Computed values

When Ag4SrSb2 (R-3m) is measured, a = 4.74, c = 25.029 Å (295 K, diffraction). r²SCAN gives Ag₄SrSb₂ in R-3m, no. 166 a cell parameter a of 4.750 Å, a cell parameter along the c axis of 25.34 Å, a ρ of 7.675 g cm⁻³, an average distance from each atom to its closest neighbor of 2.898 Å, a shortest center-to-vertex distance in the Sr coordination polyhedron of 3.390 Å and a distance from strontium to the furthest atom in its first coordination sphere of 3.776 Å.
r²SCAN predicts that NbTaSr₂F₁₄ in Pm, no. 6 has a cell parameter a of 4.873 Å, a unit cell dimension b of 7.216 Å, a cell parameter along the c axis of 6.717 Å, a ρ of 5.041 g cm⁻³, an average distance from each atom to its closest neighbor of 2.013 Å and a conventional unit-cell parameter β of 94.31 degrees.
r²SCAN gives Cs3RbAu2Sb2 in Pm a cell parameter a of 6.688 Å, a unit cell dimension b of 7.247 Å, a cell parameter along the c axis of 7.363 Å, a ρ of 5.596 g cm⁻³, an average distance from each atom to its closest neighbor of 3.168 Å and a conventional unit-cell parameter β of 111.1 degrees.
In experiments on Ag2PbO2 (C2/c), b = 8.704 Å (crystal structure refinement, on the paper's own axes). PBEsol predicts that Ag2PbO2 in C2/c has a cell parameter a of 8.596 Å, a unit cell dimension b of 8.685 Å, a cell parameter along the c axis of 6.024 Å, a ρ of 8.874 g cm⁻³, an average distance from each atom to its closest neighbor of 2.110 Å and a conventional unit-cell parameter β of 130.8 degrees.
r²SCAN predicts that Pd3Al in R-3m has a cell parameter a of 5.478 Å, a cell parameter along the c axis of 6.702 Å, a ρ of 9.904 g cm⁻³, an average distance from each atom to its closest neighbor of 2.737 Å and a mean Al–neighbor distance (12 nearest neighbors) of 2.738 Å.
r²SCAN predicts that CuPdCaGe₂ in I-4m2, no. 119 has a cell parameter a of 4.222 Å, a cell parameter along the c axis of 10.14 Å, a ρ of 6.527 g cm⁻³ and an average distance from each atom to its closest neighbor of 2.626 Å.
r²SCAN predicts that Nb4CuIn in I422 has a cell parameter a of 6.409 Å, a cell parameter along the c axis of 5.211 Å, a ρ of 8.533 g cm⁻³, an average distance from each atom to its closest neighbor of 2.661 Å and a mean In–neighbor distance (10 nearest neighbors) of 2.738 Å.
In the lab, PdP2O6 (Pmna) shows a = 12.472, b = 4.571, c = 4.233 Å (diffraction, on the paper's own axes). HSE06 predicts that PdP₂O₆ in Pmna, no. 53 has a cell parameter a of 12.44 Å, a unit cell dimension b of 4.707 Å, a cell parameter along the c axis of 4.375 Å, a ρ of 3.426 g cm⁻³, an average distance from each atom to its closest neighbor of 1.569 Å and a shortest center-to-vertex distance in the O coordination polyhedron of 1.491 Å.
When ZnSnAs2 (I-42d) is measured, a = 5.851, c = 11.703 Å (experimental value quoted from earlier work) and the density is 5.53 g/cm³ (chalcopyrite, pycnometric). r²SCAN gives chalcopyrite ZnSnAs2 in I-42d a cell parameter a of 5.864 Å, a cell parameter along the c axis of 11.77 Å, a ρ of 5.481 g cm⁻³, an average distance from each atom to its closest neighbor of 2.505 Å and a shortest interatomic distance involving Sn of 2.623 Å.
r²SCAN predicts that ZnCdSeTe in Pmm2, no. 25 (+1% biaxial strain in the (001) plane) has a cell parameter a of 4.332 Å, a unit cell dimension b of 4.388 Å, a cell parameter along the c axis of 6.069 Å, a ρ of 5.532 g cm⁻³, an average distance from each atom to its closest neighbor of 2.590 Å and a shortest center-to-vertex distance in the Cd coordination polyhedron of 2.671 Å.
HSE06 predicts that Ba4CaTe5 in I4/mmm (+2.4% biaxial strain in the (110) plane) has a cell parameter a of 4.957 Å, a cell parameter along the c axis of 35.35 Å, a ρ of 4.695 g cm⁻³, an average distance from each atom to its closest neighbor of 3.405 Å, a shortest center-to-vertex distance in the Te coordination polyhedron of 3.328 Å and a distance from tellurium to the furthest atom in its first coordination sphere of 3.681 Å.
r²SCAN predicts that Mg4GaSn in P4/mmm has a cell parameter a of 4.652 Å, a cell parameter along the c axis of 6.646 Å, a ρ of 3.298 g cm⁻³ and an average distance from each atom to its closest neighbor of 2.825 Å.